Computed values

Task: estimate the DFT (r2SCAN) result for In2GaP2Sb (11-20) (#156) (4.3 Å slab).
Answer: electron affinity (EA) 3.6 eV

Task: estimate the DFT (PBE) result for a neutral H interstitial in Sn (Fm-3m) (27-atom cell, from the pure elements) (remark: doubtful).
Answer: formation energy 0.8 eV

Task: estimate the DFT (PBEsol) result for the (100) surface of WMoIn2As2 (C2/m) (14.0 Å film).
Answer: surface energy γ 0.8 J/m^2

Task: estimate the WC result for a neutral O interstitial in ZrTaB4 (P6/mmm) (24-atom cell).
Answer: electronic density of states near the Fermi level (within about 0.4 eV) 0.208 states/eV per atom

Q: What does DFT (PBEsol) give for corundum-type In2O3 (0001) (7.3 Å slab)?
A: The electron affinity (EA) is 5.1 eV.
Experimentally, In2O3 (Ia-3) has an electron affinity of 4.5 eV.

Task: estimate the PET-OMat-S (machine-learned potential) result for Mn4Sb3As (#187).
Answer: Debye characteristic temperature from elastic data 284.2 K

Q: What does DFT (r2SCAN) give for the (11-20) surface of BeCdZnSe3 (P3m1) (5.9 Å film)?
A: The mean nearest-neighbour (NN) spacing is 2.336 angstrom, the separation of the film's two opposite outermost atomic planes is 4.737 angstrom and the minimum distance between any two atoms is 2.155 angstrom.

Q: What does DFT (r2SCAN) give for Pt2Sn3 (#194)?
A: The theoretical band gap is 0.0 eV.

Task: estimate the DFT (PBEsol) result for Sc2In2AlGaN6 (#6) (remark: doubtful: it includes the strain energy of another functional's geometry).
Answer: alloy formation enthalpy from the P21/m parent compounds ScInGaN3 and ScInAlN3 2.428 meV/atom

Task: estimate the WC result for CdCl2 (#166) (remark: doubtful: it includes the strain energy of another functional's geometry).
Answer: formation energy -1.1 eV atom⁻¹
Experimentally, it has a formation enthalpy of -391 kJ/mol, or -1.35 eV/atom (298 K, thermochemical tables).

Task: estimate the DFT (r2SCAN) result for a neutral Sn vacancy (site 1 of 2) in Sn3GeO8 (Cmmm) (24-atom cell, from the pure elements) (remark: doubtful: it includes the strain energy of another functional's geometry).
Answer: formation energy 12.3 eV

Q: What does revPBE give for AlF3 (#221)?
A: The theoretical max. energy gap near E_F is 7.884 eV and the theoretical energy gap between occupied and unoccupied states is 7.884 eV.
As measured, AlF3 (R-3c) has a band gap of 11.0 eV (approximate value).

Task: estimate the PET-OMat-S (machine-learned potential) result for TiMoN2 (#164).
Answer: atomic volume 10 Å^3/atom

Task: estimate the SCAN result for neutral V_S in HfSSe (#187) (24-atom supercell).
Answer: electronic density of states near the Fermi level (within about 0.4 eV) 0.126 states/eV per atom

Q: What does DFT (r2SCAN) give for neutral B_i in hexagonal TaB2 (24-atom supercell)?
A: The electronic density of states near the Fermi level (within about 0.4 eV) is 0.251 states/eV per atom.

Task: estimate the DFT-LDA result for L10 CoNi (110) (3.4 Å slab).
Answer: vacuum work function 4.7 eV

Q: What does DFT (r2SCAN) give for WMoSe2Te2 (Cm)?
A: The theoretical E_g^dir is 1.080 eV.

Q: What does DFT (PBE) give for B_C (site 1 of 4) in 8H-SiC (with 12.5% boron)?
A: The theoretical energy gap between occupied and unoccupied states is 0.000 eV.

Q: What does PBE0@PBE give for the (11-20) surface of InAlN2 (P3m1) (8.3 Å film)?
A: The valence band maximum below the vacuum level is 6.5 eV.

Task: estimate the DFT (PBE) result for Pb_Al in ScAlO3 (#161) (with 25% lead).
Answer: theoretical max. energy gap near E_F 2.399 eV and theoretical energy gap between occupied and unoccupied states 0.094 eV

Q: What does PET-OMat-S (machine-learned potential) give for Ni2GeSi (P21/m)?
A: The atomic volume is 13 Å^3/atom.

Q: What does DFT (PBE) give for neutral Zn_i in CdZnO2 (#8) (+3% biaxial strain in the (10-10) plane of the ordered structure, 36-atom supercell)?
A: The maximum displacement of a host atom from its unrelaxed position is 0.562 angstrom.

Task: estimate the SevenNet-0 (machine-learned potential) result for NiAl (100) (#12) (10.7 Å slab).
Answer: surface energy γ 1.9 J/m^2

Q: What does DFT (PBE) give for YScP2O8 (#119) (remark: doubtful: it includes the strain energy of another functional's geometry)?
A: The alloy formation enthalpy from the I41/amd parent compounds ScPO4 and YPO4 is 17.98 meV/atom.

Task: estimate the DFT (PBE) result for Mg2Zn (10-10) (#189) (4.6 Å slab).
Answer: vacuum work function 3.7 eV

Q: What does DFT-LDA give for CoNi2Cu (P4mm)?
A: The magnetic moment per atom is 0.7 μ_B/atom.

Q: What does TPSS give for YMn6Ge6 (#191)?
A: The atomic volume is 14 Å^3/atom.

Q: What does DFT-LDA give for neutral P_N in In2AlNP2 (#156) (relative to the pure elements, supercell of 24 atoms) (remark: doubtful: it includes the strain energy of another functional's geometry)?
A: The formation energy is -0.3 eV.

Task: estimate the DFT (PBE) result for the (110) surface of MnZnPd2 (Pmmm) (6.7 Å film).
Answer: surface energy γ 1.2 J/m^2

Task: estimate the DFT (PBEsol) result for Al_Pb in L12 Pt3Pb (1 of 8 replaced) (remark: doubtful).
Answer: electronic density of states near the Fermi level (within about 0.4 eV) 0.342 states/eV per atom

Q: What does DFT (PBEsol) give for neutral Vac_B in Mg2BVO6 (#146) (40-atom supercell)?
A: The net spin magnetic moment per cell is 3 μ_B and the highest spin moment of any atom is 0.551 μ_B.

Task: estimate the DFT (r2SCAN) result for HfNi2Sb (10-10) (#194) (10.8 Å slab).
Answer: surface energy γ 2.2 J/m^2